When ZnPbF6 (space group R-3, rhombohedral) is calculated with r²SCAN+U, the magnetic moment per atom is 0.00 μB/atom. We ran r²SCAN on cubic perovskite FeBaO3 and found that its magnetic moment per atom is 0.80 μB/atom. In experiments on it, the saturation moment per atom is 0.7 μB (cubic perovskite, powder, in a saturating field, magnetisation). When Ra2Ba3Br10 (space group Amm2) is calculated with r²SCAN+rVV10, the E_f is -2.52 eV per atom. We ran r²SCAN+rVV10 on FeI2F (space group P42/mmc, tetragonal) and found that its theoretical density is 5.11 g/cm3, its E_hull (compound itself excluded from the hull) is 33 meV atom⁻¹ and its cohesive energy (E_coh) is 3.22 eV per atom. When BeTiGe (space group P63/mmc, hexagonal) is calculated with r²SCAN, the shear modulus μ is 97.7 GPa and the Young's modulus of elasticity is 235 GPa. When BeSO4 (space group P3121, trigonal) is calculated with GGA-PBE, the theoretical density is 2.60 g/cm3, the E_hull (compound itself excluded from the hull) is 24 meV atom⁻¹ and the cohesive energy (E_coh) is 5.00 eV per atom. In experiments on BeSO4 (tetragonal, I-4), the density is 2.443 g/cm³ (298 K). We ran r²SCAN on Fe3AgSe5 (space group C2221, orthorhombic) and found that its magnetic moment per atom is 0.00 μB/atom. We ran r²SCAN on Zr3Sc4O12 (space group P-1, triclinic) and found that its theoretical density is 4.81 g/cm3, its E_hull (compound itself excluded from the hull) is 21 meV atom⁻¹ and its cohesive energy (E_coh) is 7.32 eV per atom. We ran r²SCAN on Zn14Ni8Y7 (space group Fm-3m, cubic) and found that its E_f is -0.37 eV per atom. We ran rev-vdW-DF2 on demicheleite-(Cl) (BiSCl) (space group Pnma, orthorhombic) and found that its calculated VBM–CBM gap is 1.77 eV. Experimentally, it has a band gap of 1.89 eV (SbSI type). When GeSe2O6 (space group P21/c, monoclinic) is calculated with GGA-PBE, the theoretical density is 4.05 g/cm3 and the cohesive energy (E_coh) is 4.11 eV per atom. Experiment gives GeSe2O6 (P21/c) a density of 4.336 g/cm³ (α, monoclinic, single crystal, X-ray density from lattice parameters). When Sn2FeFrO6 (space group P-31m, trigonal) is calculated with r²SCAN+U, the magnetic moment per atom is 0.00 μB/atom. When GaMnLa2O6 (space group P21/c, monoclinic) is calculated with GGA-PBE, the E_f is -2.61 eV per atom. We ran r²SCAN on Be5Ni4Mo (space group P4/mmm, tetragonal) and found that its magnetic moment per atom is 0.02 μB/atom. We ran r²SCAN on Ag4SrSi2 (space group Cmmm, orthorhombic) and found that its E_f is -0.19 eV per atom. When AgCaSeF (space group P4/nmm, tetragonal) is calculated with HSE, the calculated direct band gap is 2.05 eV.